Mg2MoTe2Cl4 (space group P3m1)
functional: HSE06
calculated least direct gap: 1.38 eV

hexagonal F6PbTh (space group P-6m2, hexagonal)
functional: HSE06
calculated least direct gap: 5.81 eV

tetragonal Ac2GeO10RaSn2 (space group P4/mmm, tetragonal)
functional: HSE06
calculated least direct gap: 3.77 eV
density: 8.18 g/cm³

rhombohedral AlBe2C2Li (space group R3m, rhombohedral)
functional: HSE06
calculated least direct gap: 2.68 eV

rhombohedral B2MgN2 (space group R-3m, rhombohedral)
functional: HSE06
calculated least direct gap: 5.58 eV

trigonal BaBi2Ca2 (space group P-3m1, trigonal)
functional: r2SCANh
calculated least direct gap: 2.07 eV
density: 5.17 g/cm³

monoclinic I6PdRb2 (space group C2/m, monoclinic)
functional: r2SCAN+rVV10
calculated least direct gap: 0.48 eV

TlSO3Cl (space group P-3m1)
functional: HSE06
calculated least direct gap: 5.77 eV

orthorhombic Ca3OSb2Sr (space group Imm2, orthorhombic)
functional: HSE06
calculated least direct gap: 1.80 eV

ReO3-type O3U
functional: HSE06
calculated least direct gap: 3.63 eV
experiment: O3U (P21): band gap 2.17 eV (experimental value quoted from Idriss)

monoclinic Cl2F2KSb (space group P2_1/m, monoclinic)
functional: HSE06
calculated least direct gap: 5.02 eV

8H-SZn (space group P6_3mc, hexagonal)
functional: HSE06
calculated least direct gap: 3.39 eV
experiment: band gap 3.83 eV (8H)

orthorhombic CuLaO3 (space group Pnma, orthorhombic)
functional: HSE06
calculated least direct gap: 1.12 eV

orthorhombic BiKO3 (space group Cmcm, orthorhombic)
functional: r2SCAN
calculated least direct gap: 1.05 eV

hexagonal BaP2Pb2 (space group P6_3/mmc, hexagonal)
functional: HSE06
calculated least direct gap: 0.48 eV

trigonal Cl6Mg2Sn (space group P-31m, trigonal)
functional: HSE06
calculated least direct gap: 4.06 eV